When Mg4N11Zr7 in C2/m, No. 12 is calculated with r2SCAN+rVV10, the smallest eigenvalue of the plasma frequency tensor is 3.09 eV, the ratio of the second-largest to the largest principal plasma energy is 0.74, the solar absorptance αs (flat surface) is 56 %, the visible light transmittance of a film 10 nm thick is 79 %, the plasmonic FOM (−Re ε/Im ε) at 1064 nm is 2.01 and the R(1064 nm) is 68 %.
When Ga3La2O10Pd11Th4 in Cmcm, No. 63 (element: O, temperature: 1200, vacancies: 2) is calculated with PET-MAD, by classical dynamics (remark: perhaps an upper limit), the log10 of the O tracer diffusion coefficient (or its upper bound) at 1200 K with 2% O vacancies, from MD with a universal interatomic potential is -6.74 cm²/s.
We ran Boltzmann equation in PET-MAD, on a structure that the potential relaxed and DFT didn't on Ba7Ru2O12 in P321 (temperature: 300) and found that its mean phonon thermal conductivity κph at 300 K from the Peierls-Boltzmann equation with a learned interatomic potential is 1.56 W/m-K, its highest principal lattice thermal conductivity at 300 K from the Peierls–Boltzmann equation with a machine-learned force field is 1.62 W/m-K, its lattice contribution to the thermal conductivity at 300 K, minimized over direction (Boltzmann equation, ML interatomic potential) is 1.44 W/m-K, its ratio of largest to smallest principal lattice thermal conductivity at 300 K from the phonon Boltzmann equation with a machine-learnt potential is 1.12, its average isotopically pure lattice thermal conductivity at 300 K (BTE, machine-learning potential) is 1.58 W/m-K and its phonon ⟨Γ/ω⟩ at 300 K (MLIP, BTE) is 2.38 %.
When CdPt5Ra4 in C2/m, No. 12 is calculated with r2SCAN with the coupling to phonons, the linear specific heat coefficient at the r2SCAN level is 5.15 mJ/(mol K²).
We ran DFT (r2SCAN) on H2P6Si5 in I-43m, No. 217 and found that its crystal density is 2.12 g/cm3 and its E_coh is 3.86 eV atom⁻¹.
We ran r2SCAN+rVV10 on C6Cl6(001) in P21/c, No. 14 and found that its surface energy per unit area is 0.12 J/m².
When Cl5CuSe in C2, No. 5 (temperature: 300, bands: hse06, carriers: electrons, doping: 19) is calculated with strained cells' stresses (r2SCAN+U+rVV10), the longitudinal elastic constant supplied to AMSET is 33 GPa.
We ran DFT (r2SCAN) on F3NZn3 in Pm-3m, No. 221 and found that its modulus of rigidity is 60 GPa and its Young's modulus E is 159 GPa.
We ran hybrid DFT (HSE06) on Cu2GaAlTe4 in I-4 and found that its computed band gap Eg is 1.58 eV. In experiments on Cu2GaAlTe4 (alloy, I-42d), the band gap is 1.42 eV (nanostructure).
We ran optB86b-vdW on Ca2Hf2N3 in R-3m, No. 166 and found that its enthalpy of formation is -1.54 eV atom⁻¹.
We ran r2SCAN, for the best-conducting or the mean polarisation on LiCu2AlS4 in I-4 and found that its energy ħω_pl of the lowest plasma resonance (highest-conductivity or mean polarisation) is 1.89 eV.
When NTc3 in P-6m2, No. 187 is calculated with DFT (r2SCAN), the volume per atom is 11.9 A^3/atom.
When TaCrB2 in Amm2 (spin-orbit: if heavy) is calculated with Ziman's formula (on r2SCAN's electron-phonon coupling, with PBEsol's spin-orbit correction), the phonon-limited temperature coefficient of resistivity α (300 K) is 0.412 % per K.
When BHSe in Pnnm, No. 58 is calculated with HSE06+D3, the enthalpy of formation is -0.23 eV atom⁻¹.
We ran DFT (r2SCAN) on B4OSc3 in P-6m2, No. 187 and found that its bulk modulus B is 190 GPa.
We ran r2SCAN+rVV10 on ordered Hg0.5Zn0.5S in R3m, No. 160 and found that its magnetization M is 0.00 μ_B/atom.